{"compound": "LuBO3", "space_group": "P63/m", "measured": "LuBO3 (phase not stated): density = 6.9 g/cm³", "method": "PBE0", "theoretical E_g^dir [eV]": 7.47, "ρ [g/cm3]": 6.45, "decomposition energy ΔE_d (compound minus competing phases) [meV/atom]": 71}
{"compound": "SrLaNb2O3N3", "space_group": "Pm", "method": "hybrid DFT (HSE06)", "theoretical E_g^dir [eV]": 2.69, "theoretical band gap including spin-orbit coupling [eV]": 2.61, "ρ [g/cm3]": 6.29, "decomposition energy ΔE_d (compound minus competing phases) [meV/atom]": 19}
{"compound": "CaAlBS4", "space_group": "Ama2", "method": "hybrid DFT (HSE06)", "theoretical E_g^dir [eV]": 4.14}
{"compound": "Mg3BeS4", "space_group": "P-43m", "method": "HSEsol", "theoretical E_g^dir [eV]": 4.55, "ρ [g/cm3]": 2.18, "decomposition energy ΔE_d (compound minus competing phases) [meV/atom]": 102}
{"compound": "NiPtS2", "space_group": "Pmmm", "method": "hybrid DFT (HSE06)", "theoretical E_g^dir [eV]": 1.15}
{"compound": "Be2(NH3)B2N2F4", "space_group": "R3", "method": "r²SCAN+rVV10", "theoretical E_g^dir [eV]": 5.43}
{"compound": "tetragonal TlInTe2", "space_group": "I4/mcm", "method": "hybrid DFT (HSE06)", "theoretical E_g^dir [eV]": 1.08}
{"compound": "Ga2GeO5", "space_group": "P-1", "measured": "Ga2GeO5 (Pnnm): density = 4.98 g/cm³", "method": "hybrid DFT (HSE06)", "theoretical E_g^dir [eV]": 4.70, "theoretical band gap including spin-orbit coupling [eV]": 4.62, "ρ [g/cm3]": 5.72, "decomposition energy ΔE_d (compound minus competing phases) [meV/atom]": 13}
{"compound": "Sc2WO6", "space_group": "P42/mnm", "method": "hybrid DFT (HSE06)", "theoretical E_g^dir [eV]": 3.99, "theoretical band gap including spin-orbit coupling [eV]": 3.91, "ρ [g/cm3]": 5.85, "decomposition energy ΔE_d (compound minus competing phases) [meV/atom]": 26}
{"compound": "GeSeS", "space_group": "Pmmn", "method": "hybrid DFT (HSE06)", "theoretical E_g^dir [eV]": 1.10, "theoretical band gap including spin-orbit coupling [eV]": 0.88}
{"compound": "WO3", "space_group": "Iba2", "measured": "WO3 (P21/c): smallest direct gap = 3.5 eV (direct optical gap, photoelectrochemical), density = 7.16 g/cm³ (crystalline, approximate)", "method": "hybrid DFT (HSE06)", "theoretical E_g^dir [eV]": 3.27, "ρ [g/cm3]": 5.86, "decomposition energy ΔE_d (compound minus competing phases) [meV/atom]": 45}
{"compound": "BPSe4", "space_group": "I222", "method": "hybrid DFT (HSE06)", "theoretical E_g^dir [eV]": 1.89}
{"compound": "Na3AlNb2O6", "space_group": "R-3m", "method": "hybrid DFT (HSE06)", "theoretical E_g^dir [eV]": 2.59}
{"compound": "TlTaS3", "space_group": "Pnma", "measured": "optical gap = 0.78 eV (at an unstated temperature)", "method": "hybrid DFT (HSE06)", "theoretical E_g^dir [eV]": 0.94}
{"compound": "B3O2F5", "space_group": "Cc", "method": "hybrid DFT (HSE06)", "theoretical E_g^dir [eV]": 10.92}
{"compound": "BaPbHf2Se2S4", "space_group": "Pmn21", "method": "HSEsol", "theoretical E_g^dir [eV]": 1.65, "theoretical band gap including spin-orbit coupling [eV]": 1.44, "ρ [g/cm3]": 6.78, "decomposition energy ΔE_d (compound minus competing phases) [meV/atom]": 62}
{"compound": "Pb4SnSe5", "space_group": "I4/m", "method": "hybrid DFT (HSE06)", "theoretical E_g^dir [eV]": 0.41}
{"compound": "AlRe3O12", "space_group": "R3c", "method": "r²SCANh", "theoretical E_g^dir [eV]": 5.48, "ρ [g/cm3]": 4.76, "decomposition energy ΔE_d (compound minus competing phases) [meV/atom]": -50}
{"compound": "BeAl2S4", "space_group": "Pnma", "method": "hybrid DFT (HSE06)", "theoretical E_g^dir [eV]": 3.67}
{"compound": "Lu2MgO4", "space_group": "Fd-3m", "method": "DFT (r2SCAN)", "theoretical E_g^dir [eV]": 4.19}
{"compound": "Sn2GeSi", "space_group": "I-42d", "method": "hybrid DFT (HSE06)", "theoretical E_g^dir [eV]": 0.59}
{"compound": "Pb6Lu2O9", "space_group": "Cccm", "method": "hybrid DFT (HSE06)", "theoretical E_g^dir [eV]": 2.77, "theoretical band gap including spin-orbit coupling [eV]": 2.65}
{"compound": "tetragonal perovskite PbTiO3", "method": "r²SCAN+U", "theoretical E_g^dir [eV]": 3.33}
{"compound": "BaAl4Se7", "space_group": "Pc", "method": "HSEsol", "theoretical E_g^dir [eV]": 3.37, "theoretical band gap including spin-orbit coupling [eV]": 3.30, "ρ [g/cm3]": 4.27, "decomposition energy ΔE_d (compound minus competing phases) [meV/atom]": 29}